Crystal	Space group	Case	Theory	Remark	Result	measured
hafnium zirconium titanium nitride Hf$_{3}$Zr$_{2}$TiN$_{6}$	Cm, No. 8	uniaxial [100] strain of +1%, laterally clamped	PBE	-	average distance from each atom to its closest neighbor 2.232 angstrom; shortest Ti nearest-neighbour distance 2.201 angstrom; longest center-to-vertex distance in the Ti coordination polyhedron 2.324 angstrom	-
spinel cobalt ferrite	-	-	HSE06	-	theoretical E$_{gap}$ 2.18 eV	-
Pt	Fm-3m	-	GFN1-xTB (tight binding)	-	elastic modulus C$_{11}$ 198.8 GPa; elastic modulus C$_{12}$ 189.2 GPa; elastic modulus C$_{44}$ -15.51 GPa	C11 = 347 GPa (cubic, single crystal, 298 K), C12 = 250.7 GPa (fcc, 298 K), C44 = 76.5 GPa (single crystal, 300 K)
Ti$_{2}$Nb$_{3}$CN$_{4}$	Immm, No. 71	-	PBE	-	heat of formation -1.36 eV/atom	-
Sc2PBr2Cl	Pmmm	-	PBE	-	longest center-to-vertex distance in the Cl coordination polyhedron 2.590 angstrom	-
α-NiS	P63/mmc	-1% uniaxial strain along [1-100]	LDA	-	theoretical E$_{gap}$ 0.00 eV	unstrained NiS (hexagonal NiAs-type, low-temperature phase, P63/mmc): band gap = 0.15 eV (single crystal, optical reflectivity)
cubic perovskite BaCrO$_{3}$	Pm$\bar{3}$m, No. 221	-	LDA	not the ground state	elastic modulus C$_{12}$ 141.4 GPa; elastic modulus C$_{44}$ 153.5 GPa; isotropic Poisson ratio (VRH) 0.254; polycrystalline longitudinal sound velocity 6.891 km s⁻¹; speed of sound (shear waves, polycrystal) 3.958 km s⁻¹; θ$_{D}$^el 582.6 K	-
Ga2AlAs3	P3m1	on the lattice of Ga2AlP3	HSE06	-	theoretical E$_{gap}$ 1.84 eV	-
ZnRh$_{2}$O$_{4}$ (zinc rhodium oxide)	Fd$\bar{3}$m, No. 227	-1% biaxial strain parallel to (001)	PBE	-	theoretical direct gap E$_{g}$,dir 0.877 eV	unstrained ZnRh2O4 (spinel, Fd-3m): band gap = 2.2 eV (approximate value)
ordered Si$_{0.5}$Ge$_{0.5}$	P3m1, No. 156	-	PBE	without LO-TO splitting	highest-frequency Γ mode without LO–TO splitting 458 cm^-1	Si0.5Ge0.5 (diamond-type random alloy, Fd-3m): highest zone-centre phonon = 490 cm⁻¹ (film, 300 K, Raman scattering)
AlN	-	sheet, +0.8% biaxial strain in its plane	PBE	-	average distance from each atom to its closest neighbor 1.825 angstrom; z$_{max}$ − z$_{min}$ of the atomic positions 0.000 angstrom; shortest Al nearest-neighbour distance 1.825 angstrom; longest center-to-vertex distance in the Al coordination polyhedron 1.825 angstrom	-
Ag4MgGe	P-6m2	-	PBE	-	ρ$_{calc}$ 8.069 g/cc; average distance from each atom to its closest neighbor 2.742 angstrom; lattice parameter a 4.672 angstrom; unit cell dimension c 5.752 angstrom; mean first-shell distance ⟨R⟩ for the Ag site 2.985 angstrom	-
Hf$_{2}$Ti$_{3}$B$_{2}$C$_{3}$	Cm, No. 8	-1% biaxial strain parallel to (010)	PBE	-	DOS near E$_{F}$ (about ±0.2 eV) 0.302 states/eV per atom; strain energy E$_{s}$ 4.243 meV per atom; mean biaxial stress (tension positive) -5.356 GPa	-
Ta$_{2}$SbVO$_{10}$	Pm, No. 6	-	GLLB-SC	-	theoretical E$_{gap}$ 2.09 eV	-
ZnO	P42/mnm	+3% biaxial strain in the (001) plane, other dimensions held	PBEsol	-	harmonic mean of the directional hole effective masses 0.333 m_0; strain energy E$_{s}$ 16.45 meV per atom; mean biaxial stress (tension positive) 7.034 GPa	unstrained ZnO (P63mc): hole mass = 0.59 m_e (overall value)
barium yttrium copper oxide Ba$_{2}$YCu$_{3}$O$_{8}$	P4/mmm, No. 123	at p = 2 GPa	PBEsol	-	theoretical E$_{gap}$ 0.00 eV	-